First-principles data

LaTiO$_2$N in I2$_1$2$_1$2$_1$, orthorhombic; r²SCAN (remark: has imaginary modes); ε$_{inf}$: 7.71; refractive index (RI): 2.78; n$_{max}$ − n$_{min}$: 0.449; reflectance R (hν < E$_g$): 0.221; electronic polarizability α$_e$: 10.1 Å³ per formula unit; highest polar longitudinal optical phonon frequency: 888 cm^-1
Ni$_2$(O$_3$)(SO$_4$) in Pmn2$_1$, orthorhombic; r2SCAN+U and HSE06; ε$_{inf}$: 3.43; ionic contribution to the dielectric constant: 4.17; refractive index (RI): 1.85; n$_{max}$ − n$_{min}$: 0.143; reflectance R (hν < E$_g$): 0.089; electronic polarizability α$_e$: 11.1 Å³ per formula unit
lead indium iodide Pb$_2$InI$_5$ in I4/mcm, tetragonal; r2SCAN and r2SCAN+rVV10; ε$_{inf}$: 7.40; refractive index (RI): 2.72; n$_{max}$ − n$_{min}$: 0.172; reflectance R (hν < E$_g$): 0.214; electronic polarizability α$_e$: 48.1 Å³ per formula unit; highest polar longitudinal optical phonon frequency: 120 cm^-1
CuAl$_3$As$_2$Se$_2$ in P-4m2, tetragonal; r²SCAN; ε$_{inf}$: 7.60; ionic contribution to the dielectric constant: 2.01; refractive index (RI): 2.76; n$_{max}$ − n$_{min}$: 0.035; reflectance R (hν < E$_g$): 0.219; electronic polarizability α$_e$: 29.2 Å³ per formula unit
La4NS3Cl3 in P63mc; HSE06; ε$_{inf}$: 4.95; refractive index (RI): 2.23; n$_{max}$ − n$_{min}$: 0.069; reflectance R (hν < E$_g$): 0.144; electronic polarizability α$_e$: 36.9 Å³ per formula unit
chromium tungsten oxide CrWO$_4$ in Cmmm, orthorhombic; PBEsol+U; ε$_{inf}$: 6.76; ionic contribution to the dielectric constant: 15.0; refractive index (RI): 2.60; n$_{max}$ − n$_{min}$: 0.294; reflectance R (hν < E$_g$): 0.198; electronic polarizability α$_e$: 10.0 Å³ per formula unit
SrRuF6 in #2; r2SCAN and HSE06; ε$_{inf}$: 2.61; ionic contribution to the dielectric constant: 7.47; refractive index (RI): 1.62; n$_{max}$ − n$_{min}$: 0.073; reflectance R (hν < E$_g$): 0.056; electronic polarizability α$_e$: 8.58 Å³ per formula unit
BaAl2O4 in P212121; r²SCAN; ε$_{inf}$: 2.86; refractive index (RI): 1.69; n$_{max}$ − n$_{min}$: 0.006; reflectance R (hν < E$_g$): 0.066; electronic polarizability α$_e$: 9.52 Å³ per formula unit; highest polar longitudinal optical phonon frequency: 955 cm^-1 [experiment: BaAl2O4 (P63): refractive index 1.683 (at 589 nm)]
NaLiSi$_2$O$_5$·2H$_2$O in C2/c, monoclinic; HSE06; ε$_{inf}$: 2.28; refractive index (RI): 1.51; n$_{max}$ − n$_{min}$: 0.004; reflectance R (hν < E$_g$): 0.041; electronic polarizability α$_e$: 10.6 Å³ per formula unit [experiment: refractive index 1.516 (silinaite, at 589 nm, middle principal value)]
La2ScCrS6 in P21/c; r2SCAN and PBEsol+U; ε$_{inf}$: 9.59; ionic contribution to the dielectric constant: 12.4; refractive index (RI): 3.10; n$_{max}$ − n$_{min}$: 0.136; reflectance R (hν < E$_g$): 0.262; electronic polarizability α$_e$: 38.3 Å³ per formula unit
SrLaMnSnO$_6$ in P1, triclinic; r2SCAN+U and HSE06; ε$_{inf}$: 4.45; ionic contribution to the dielectric constant: 15.3; refractive index (RI): 2.11; n$_{max}$ − n$_{min}$: 0.082; reflectance R (hν < E$_g$): 0.127; electronic polarizability α$_e$: 16.4 Å³ per formula unit
Ba$_3$Yb$_2$O$_5$Te in P4/mmm, tetragonal; HSE06; ε$_{inf}$: 4.50; refractive index (RI): 2.12; n$_{max}$ − n$_{min}$: 0.005; reflectance R (hν < E$_g$): 0.129; electronic polarizability α$_e$: 29.0 Å³ per formula unit
SrHBr in P4/nmm; r²SCAN; ε$_{inf}$: 3.63; ionic contribution to the dielectric constant: 5.53; refractive index (RI): 1.91; n$_{max}$ − n$_{min}$: 0.003; reflectance R (hν < E$_g$): 0.097; electronic polarizability α$_e$: 7.30 Å³ per formula unit
copper cobalt fluoride Cu$_2$CoF$_6$ in C2/m, monoclinic; r2SCAN+U and HSE06; ε$_{inf}$: 2.43; ionic contribution to the dielectric constant: 5.51; refractive index (RI): 1.56; n$_{max}$ − n$_{min}$: 0.111; reflectance R (hν < E$_g$): 0.048; electronic polarizability α$_e$: 8.38 Å³ per formula unit
cubic perovskite PbTiO$_3$; r²SCAN (remark: has imaginary modes); ε$_{inf}$: 7.59; refractive index (RI): 2.75; n$_{max}$ − n$_{min}$: 0.000; reflectance R (hν < E$_g$): 0.218; electronic polarizability α$_e$: 9.99 Å³ per formula unit; highest polar longitudinal optical phonon frequency: 672 cm^-1 [experiment: PbTiO3 (P4mm): electronic permittivity 6.25, refractive index 2.668 (ceramic, at 633 nm, 300 K, ellipsometry)]
CuGeIrS$_4$ in Imma, orthorhombic; HSE06; ε$_{inf}$: 9.44; refractive index (RI): 3.07; n$_{max}$ − n$_{min}$: 0.147; reflectance R (hν < E$_g$): 0.259; electronic polarizability α$_e$: 21.4 Å³ per formula unit